Computed values

U$_{2}$SbAsSe$_{2}$ (P2$_{1}$/m), 2 + 2 superlattice
functional: LDA+SOC
computed electronic band gap: 0.00 eV

CaYSe$_{2}$ (P4/mmm)
functional: r²SCAN+SOC
computed electronic band gap: 0.00 eV

Au$_{2}$Zn$_{3}$Cu$_{3}$ (Pmmm), 1 + 1 superlattice
functional: PBEsol
computed electronic band gap: 0.00 eV

PdTeSe (P3m1), 3 + 3 superlattice
functional: r²SCAN+D3(BJ)+SOC
computed electronic band gap: 0.00 eV

CsBaSb (P4/nmm)
functional: DD-r²SCANH
computed electronic band gap: 2.02 eV

Ti$_{2}$Zn$_{3}$Rh$_{3}$ (R$\bar{3}$m), 2 + 2 superlattice
functional: PBEsol
computed electronic band gap: 0.00 eV

CoSi (Pnma)
functional: SCAN
computed electronic band gap: 0.00 eV

NbMo5 (C2/m)
functional: HSE06
computed electronic band gap: 0.00 eV

BaInSnH (P3m1)
functional: PBEsol+D3(BJ)
computed electronic band gap: 0.26 eV

Ti$_{3}$Pb (Pm$\bar{3}$n)
functional: HSE06
computed electronic band gap: 0.00 eV

Hf$_{2}$RhAu$_{3}$ (P4mm)
functional: PBEsol
computed electronic band gap: 0.00 eV

ordered GaTe$_{0.5}$Se$_{0.5}$, nanosheet
functional: HSEsol
computed electronic band gap: 2.05 eV

Mg$_{2}$La$_{3}$Ga (Cmmm)
functional: SOGGA
computed electronic band gap: 0.00 eV

wolframite-type MgMoO4 (P2/c)
functional: WC
computed electronic band gap: 2.47 eV
experiment: MgMoO4 (C2/m): band gap 4.97 eV (single crystal, optical absorption edge)

AuZn$_{2}$ (Fm$\bar{3}$m)
functional: r²SCAN
computed electronic band gap: 0.00 eV

ZrTiSe$_{2}$S$_{2}$ (P2$_{1}$/m), 2 + 2 superlattice
functional: LDA
computed electronic band gap: 0.00 eV

AlB2-type MoB$_{2}$
functional: HSEsol
computed electronic band gap: 0.00 eV
experiment: band gap 0 eV (hexagonal, metallic, no gap)

PbZnSeTe, nanosheet
functional: HISS
computed electronic band gap: 2.15 eV

Cr$_{2}$Co (Fd$\bar{3}$m)
functional: HSE06
computed electronic band gap: 0.00 eV

Hf$_{2}$Zr$_{2}$FeCoNi$_{2}$ (Amm2), 2 + 2 superlattice
functional: HISS
computed electronic band gap: 0.00 eV

ordered Nb$_{2}$Se$_{1.5}$S$_{1.5}$ (P$\bar{1}$), 2 + 2 superlattice
functional: PBEsol
computed electronic band gap: 0.00 eV

V2Fe (I4/mmm)
functional: r²SCAN
remark: doubtful
computed electronic band gap: 0.00 eV

CaMgLa2Ga8 (P-4m2), 2 + 2 superlattice
functional: HSE12
computed electronic band gap: 0.00 eV

Fe2Co2Al3Si (P4mm), 2 + 2 superlattice
functional: MGGAC
computed electronic band gap: 0.00 eV